DFT results

At the HSE06 level, monoclinic BiSbS₂O₆F₂ in Pm shows a conduction-band effective mass of 0.74 mₑ.
According to LC-ωPBE, monoclinic Sc₂ZnGeN₄ in Pm has a theoretical Eg of 7.46 eV.
At the PET-OMat-S (machine-learned potential) level, cubic GaCuC₄N₄ in P-43m (-0.75% uniaxial strain along [111]) shows a strain energy per atom of 0.128 meV/atom and a uniaxial stress (tension positive) of -0.228 GPa.
At the PBEsol level, hexagonal Hf₂GaN (hafnium gallium nitride) in P6₃/mmc shows a bulk modulus B0 of 171 GPa.
According to MACE-MPA-0 (machine-learned potential), B3GaP4 in P3m1 has a C44 of 59.82 GPa, a νH of 0.276, a theoretical Vickers hardness (Hv, empirical model) of 10.04 GPa, a longitudinal acoustic velocity (polycrystalline average) of 7.843 km/s, an isotropic aggregate VS of 4.364 km/s and a Debye temperature from elastic constants of 608.5 K.
According to rSCAN, hexagonal intermetallic Ag₂Cu₃In in P-62m has an average DOS within approximately ±0.2 eV of the Fermi level of 0.287 states/eV per atom.
According to PET-MAD-S 1.6 (machine-learned potential), B3 beryllium telluride (+0.5% uniaxial strain along [001]) has an average volume per atom of 22.7 Å³/atom.
At the PBEsol level, tetragonal MgCdSn₂As₄ (magnesium cadmium tin arsenide) in I-4 shows an arithmetic mean of the Voigt and Reuss shear moduli of 22.33 GPa, a modulus of elasticity (Hill average) of 58.69 GPa, a C11 of 71.94 GPa, a C12 of 43.24 GPa, a C13 of 43.13 GPa and a C33 of 70.53 GPa.
According to PET-OMat-S (machine-learned potential), cubic intermetallic Sr₂Rh in Fm-3m has an average volume per atom of 33.0 Å³/atom.
According to r2SCAN, orthorhombic Ni₂LaPN in Cmcm (remark: without LO-TO splitting) has an ω_max(Γ) of 491 cm-1.
At the LDA level, tetragonal RbKZnO₂ (rubidium potassium zinc oxide) in I4mm (remark: doubtful: it includes the strain energy of another functional's geometry) shows a formation energy per atom of -1.48 eV per atom.
At the SG4 level, AlB3N4 in P-4m2 (+1.2% biaxial strain in the (001) plane) shows a theoretical minimum direct energy gap of 3.133 eV.
At the r2SCAN+D3(BJ) level, beta-V2O5 in P21/m (remark: without LO-TO splitting) shows an ω_max(Γ) of 1103 cm-1. In the lab, it shows a highest zone-centre phonon of 1017 cm⁻¹ (powder, Raman spectroscopy).
At the r2SCAN level, L12 Fe3Pt in Pm-3m (+2.4% biaxial strain in the (110) plane) shows a net magnetization of 2.34 μB/atom. In experiments on unstrained Fe0.75Pt0.25 (Pm-3m), the saturation moment per atom is 2.15 μB.
At the PET-OMat-S (machine-learned potential) level, La2CuBiS5 in Ima2 shows a formation energy per atom of -1.32 eV per atom.
According to PBEsol, hexagonal ZrRu₆P₄ (zirconium ruthenium phosphide) in P-6m2 (remark: without LO-TO splitting) has an ω_max(Γ) of 467 cm-1.
According to r2SCAN, orthorhombic Ga₂SSe₂ in Imm2 has an average volume per atom of 24.3 Å³/atom.
According to B3PW91, monoclinic ZnCd₂MgSSe₃ in Pm has an average volume per atom of 26.0 Å³/atom.
According to HSE12s, Ti2Co2Cu in Immm has an average DOS within approximately ±0.2 eV of the Fermi level of 0.426 states/eV per atom.
According to PBEsol, orthorhombic GaIn₄AsP₄ in Imm2 has a conduction-band effective mass of 0.04 mₑ.
At the HSEsol level, monoclinic Mg₃ZnO₄ (magnesium zinc oxide) in C2/m (at 4.5 GPa) shows a theoretical Eg of 5.24 eV.
According to WC, FeSc3N in Pm-3m has an average DOS within approximately ±0.2 eV of the Fermi level of 1.153 states/eV per atom, a spin polarization around the Fermi energy of -31.13 % and a largest single-site spin moment (m_max) of 2.389 μB.
According to SCAN, monoclinic Na₂K₂SiO₄ in C2/m (remark: doubtful: it includes the strain energy of another functional's geometry) has a formation energy per atom of -1.76 eV per atom.
At the PBEsol level, MgTe in Fm-3m shows a mean κ_lat (T = 300 K) of 5.651 W/m-K and a lattice thermal conductivity (κxx + κyy + κzz)/3 at room temperature with one isotope per element of 5.771 W/m-K.